{"formula": "K4AgAuSbAs", "sg": "No. 8", "xc": "GGA-PBEsol", "calculated E_gap [eV]": 1.0}
{"formula": "rutile SnO2", "sg": "P42/mnm", "xc": "GW (G₀W₀@PBE)", "calculated E_gap [eV]": 1.9, "lab value": "band gap 3.6 eV (n-type)"}
{"formula": "InGa2P3", "sg": "No. 156", "case": "-1% uniaxial strain along [0001]", "xc": "GGA-PBEsol", "calculated E_gap [eV]": 1.0}
{"formula": "ordered Ge0.125Si0.875", "sg": "No. 215", "xc": "PBE0", "calculated E_gap [eV]": 1.7}
{"formula": "Sr3Ir2O7", "sg": "No. 68", "case": "+2% uniaxial strain along [100], other dimensions held", "xc": "r²SCAN", "calculated E_gap [eV]": 0.0, "lab value": "unstrained Sr3Ir2O7 (tetragonal Ruddlesden-Popper n=2, Ccce): band gap 0.13 eV (quoted earlier experiment)"}
{"formula": "InF3 (indium fluoride)", "sg": "No. 167", "xc": "GW (G₀W₀@PBE)", "calculated E_gap [eV]": 7.4, "lab value": "band gap 8.2 eV"}
{"formula": "CoAu4", "sg": "No. 2", "xc": "GGA-PBEsol", "calculated E_gap [eV]": 0.0}
{"formula": "ordered Ga0.5Al0.5As", "sg": "No. 160", "case": "on the lattice of GaAlP2", "xc": "TASK", "calculated E_gap [eV]": 2.2}
{"formula": "InNbP2I2", "sg": "No. 10", "xc": "vdW-DF-C09", "calculated E_gap [eV]": 0.0}
{"formula": "Ti2HfCN2", "sg": "P3m1", "xc": "AM05", "calculated E_gap [eV]": 0.0}
{"formula": "MgGeN2 (magnesium germanium nitride)", "sg": "No. 156", "case": "+0.5% biaxial strain in the (0001) plane", "xc": "GW (G₀W₀@PBE)", "calculated E_gap [eV]": 1.2, "lab value": "MgGeN2 (Pna21): band gap 4.28 eV (film, optical transmittance)"}
{"formula": "CrTaTe4", "sg": "No. 10", "case": "no spin", "xc": "r²SCAN+rVV10", "calculated E_gap [eV]": 0.0}
{"formula": "wurtzite aluminum phosphide", "sg": "No. 186", "case": "at 1 GPa", "xc": "GW (G₀W₀@LDA)", "calculated E_gap [eV]": 2.8, "lab value": "AlP (zincblende, F-43m) at ambient pressure: band gap 2.45 eV (298 K, indirect)"}
{"formula": "SiH", "sg": "No. 164", "case": "-3% biaxial strain in the (0001) plane", "xc": "GW (G₀W₀@PBE)", "calculated E_gap [eV]": 3.0}
{"formula": "Ge2Si5C5", "sg": "Cm", "case": "+3.38% shear strain between [010] and [100]", "xc": "r²SCAN+D3(BJ)", "calculated E_gap [eV]": 0.0}
{"formula": "ordered Sn0.5Si0.5", "sg": "No. 51", "case": "Pmm2 order with 50% unlike pairs", "xc": "GGA-PBE", "calculated E_gap [eV]": 0.0}
{"formula": "beta-gallium selenide", "case": "-1% biaxial strain in the (0001) plane", "xc": "GLLB-SC", "calculated E_gap [eV]": 1.8, "lab value": "unstrained GaSe (P63/mmc): band gap 2.0 eV"}
{"formula": "ordered Mo0.75W0.25S2", "case": "2D sheet, +0.8% biaxial strain in its plane", "xc": "GLLB-SC", "calculated E_gap [eV]": 2.1}
{"formula": "PbO2 (lead dioxide)", "sg": "No. 136", "case": "on the lattice of CrO2", "xc": "r²SCAN", "calculated E_gap [eV]": 2.6, "lab value": "unstrained PbO2 (β, P42/mnm): optical gap 1.7 eV"}
{"formula": "Si3GeC2", "sg": "Cc", "case": "-2.4% biaxial strain in the (001) plane", "xc": "r²SCAN", "calculated E_gap [eV]": 0.3}
{"formula": "Si2CGe", "sg": "No. 156", "case": "+1% biaxial strain in the (0001) plane, other dimensions held", "xc": "DFT-LDA", "calculated E_gap [eV]": 0.0}
{"formula": "Sn3S2Se4", "case": "2D sheet, +1.6% biaxial strain in its plane", "xc": "r²SCAN", "calculated E_gap [eV]": 1.3}
{"formula": "As2Se3 (arsenic triselenide)", "sg": "No. 12", "xc": "HSE", "calculated E_gap [eV]": 1.0, "lab value": "As2Se3 (amorphous): optical gap 1.76 eV (Tauc plot)"}
{"formula": "TaGeSi", "sg": "No. 43", "case": "+1% uniaxial strain along [100]", "xc": "r²SCAN", "calculated E_gap [eV]": 0.0, "lab value": "unstrained TaGeSi (phase not stated): band gap 0 eV (metallic, no gap)"}
{"formula": "ordered Al0.25Ga0.75P", "sg": "No. 215", "xc": "PBE0", "calculated E_gap [eV]": 2.9}
{"formula": "Li3FeN2 (lithium iron nitride)", "sg": "No. 72", "xc": "GGA-PBEsol", "calculated E_gap [eV]": 0.0}
{"formula": "NbWS4", "case": "2D sheet, +2% uniaxial strain in its plane, at right angles to a shortest lattice vector, other dimensions held", "xc": "GGA-PBE", "calculated E_gap [eV]": 0.0}
{"formula": "Sc2InAlO6", "sg": "No. 146", "case": "R3 order with 77% unlike pairs", "xc": "r²SCAN0", "calculated E_gap [eV]": 6.3}
{"formula": "SnWO5", "sg": "No. 8", "case": "+1.5% biaxial strain in the (001) plane", "xc": "HSE", "calculated E_gap [eV]": 3.7}
{"formula": "ScGaO3", "sg": "No. 194", "case": "-2.4% biaxial strain in the (11-20) plane", "xc": "rev-vdW-DF2", "calculated E_gap [eV]": 3.1}
{"formula": "ScAl2BN4", "sg": "No. 156", "xc": "GGA-PBEsol", "calculated E_gap [eV]": 2.3}
{"formula": "Ta3C2Si", "sg": "P63/mmc", "case": "-1% biaxial strain in the (0001) plane", "xc": "GGA-PBE", "calculated E_gap [eV]": 0.0}